Simulation summary

Compound	Space group	Case	Theory	Calculated Eg^dir [eV]	lab value
AlN	P63/mmc	-	GW (G0W0 from PBE)	6.538	AlN (F-43m): smallest direct gap = 5.93 eV (film, spectroscopic ellipsometry)
Li2GeS3	Cc	+2.25% shear strain between [001] and [010]	LDA	2.156	-
cubic double perovskite Ba₂BiTaO₆	-	+1.6% biaxial strain parallel to (001)	GW (G0W0 from PBE)	3.582	Ba2BiTaO6 (R-3): band gap = 3.2 eV (film, 40 nm, optical absorption)
MgCo2O4	Pmmn	-	r²SCAN0	5.140	-
Ca₂NCl (calcium nitride chloride)	P-3m1	-	PBEsol	2.221	-
BaTeF₆	Fdd2	-2% [010] uniaxial strain	HSE06@PBE	7.149	-
KO₃Br	R3m	-	PBEsol	3.509	-
sinoite (disilicon dinitride oxide)	-	+3% shear deformation between [001] and [100]	HSE06@PBE	6.383	-